ZnMg3Cu4Ag in Fmm2 was studied in r2SCAN+SOC, where its calculated band gap equals 0.00 eV.

GaAlO3 in R3m was studied in hybrid DFT (HSE06), where its calculated band gap equals 4.80 eV. In the lab, GaAlO3 (alloy, R-3c) shows a band gap of 6.45 eV (film, XPS energy-loss onset).

Within hybrid DFT (HSE06), FeC4O4 in Ibam is found to have a calculated band gap of 3.06 eV.

PbAgSeF in P4/nmm was studied in hybrid DFT (HSE06), where its calculated band gap equals 2.03 eV.

Within hybrid DFT (HSE06), Pt5Al7 in Amm2 (on the lattice of Ag5Al7) is found to have a calculated band gap of 0.00 eV.

HfSn4Se10 in P-3m1 (-4.5% uniaxial strain along [1-100], other dimensions held) was studied in rev-vdW-DF2 (remark: doubtful: the gap is so narrow that the bands may be crossed or inverted), where its calculated band gap equals 0.02 eV.

Rh4Y3CeP4 in C2 (+2% equibiaxial strain in (001), other strain components zero) was studied in hybrid DFT (HSE06), where its calculated band gap equals 0.00 eV.

PdCuZn4 in C2/m was studied in DFT (LDA), where its calculated band gap equals 0.00 eV.